Simulation summary

SCC-DFTB (tight binding) run on 4H-Ag (No. 194) finished: mean atomic volume = 19.3 Å^3/atom [measured: volume 18.04 Å³/atom (diffraction)]
DFT (LDA) run on rhombohedral Sn2CGe (11-20) surface (No. 160), 5.8 Å thick film finished: valence band maximum below the vacuum level = 4.58 eV
SCAN run on monoclinic KAg3Se2 (110) surface (No. 12), 8.5 Å thick film finished: CBM depth below vacuum = 3.03 eV
WC run on Si (001) surface, 6.8 Å film with H-terminated surfaces finished: calculated minimum direct band gap = 1.561 eV [measured: bulk Si (Fd-3m): smallest direct gap 3.48 eV]
DFT (PBEsol) run on monoclinic SnCSi4 (No. 8) finished: calculated VBM–CBM gap = 0.00 eV
DFT (PBE) run on orthorhombic TaW2 (No. 69), neutral W vacancy (V(W)), 36-atom supercell under -1.2% (001) biaxial strain ({110} of the parent cubic lattice) finished: average nearest-neighbor outward relaxation at the defect site = -0.027 Å, maximum host-atom displacement = 0.070 Å
HSE06+D4 run on trigonal ordered Cd0.5Hg0.5Te (11-20) surface (No. 156), 9.2 Å thick film finished: valence band maximum below the vacuum level = 5.65 eV
DFT (LDA) run on orthorhombic Nb2VSn (010) surface (No. 40), 7.3 Å thick film (remark: doubtful: it includes the strain energy of another functional's geometry) finished: surface energy per unit area = 2.49 J/m^2
PBE+D3(BJ) run on In3GaSe4 (Cm) finished: average interlayer spacing = 8.231 Å
DFT (r2SCAN) run on monoclinic Nb4V2C3 (No. 12), W at the vanadium position (W(V)), 25% W doping finished: DOS within ~0.4 eV of E_F = 0.452 states/eV per atom
DFT (PBEsol) run on TiTaC2 (R-3m), W substituting for Ti, 1 in 7 finished: DOS within ~0.4 eV of E_F = 0.303 states/eV per atom
PET-MAD-S 1.6+D3(BJ) (machine-learned potential) run on monoclinic ordered Sb2Se1.25S1.75 (No. 6) finished: ΔE_f = -0.34 eV/atom